Computed values

crystal & space group & case & lab value & theory & average volume per atom [Å3/atom] \\
\hline
Ta2Zr3Al & R32 & - & - & PBEsol & 19 \\
Ru-Ir compound Ru$_5$Ir & R32 & uniaxial strain ∥ [11$\bar{2}$0]: -1% & - & PBEsol & 13 \\
manganese silicon nitride (MnSiN$_2$) & Pna2$_1$ & +1% (010) biaxial strain & unstrained MnSiN2 (Pna21): volume = 10.83 Å³/atom (diffraction) & r2SCAN & 11 \\
cubic strontium hafnium oxide & - & - & - & PET-OMAD-S (machine-learned potential) & 14 \\
hcp ruthenium metal & P6$_3$/mmc & P = 12 GPa & Ru (P63/mmc) at ambient pressure: volume = 13.55 Å³/atom (diffraction) & PET-OMAD-S (machine-learned potential) & 13 \\
SmTiFe11C & Imm2 & - & - & PBE & 13 \\
CsCuSe$_2$ (cesium copper selenide) & Cmcm & - & - & LDA & 35 \\
BaPbGe2O6 & P4/mmm & - & - & MACE-MPA-0 (machine-learned potential) & 12 \\
MgZnSiO$_4$ & I2$_1$2$_1$2$_1$ & - & - & rigid-ion Morse (force field) & 11 \\
D022-TiGa$_3$ & - & - & volume = 15.67 Å³/atom (diffraction) & r2SCAN & 15 \\
Cu-Ni-Sn compound Cu$_2$NiSn & Amm2 & uniaxial strain ∥ [100]: +1.5% & unstrained Cu2NiSn (Fm-3m): volume = 13.26 Å³/atom (diffraction) & PBEsol & 13 \\
AlB$_7$N$_8$ & Imm2 & - & - & PBE+D3(BJ) & 10 \\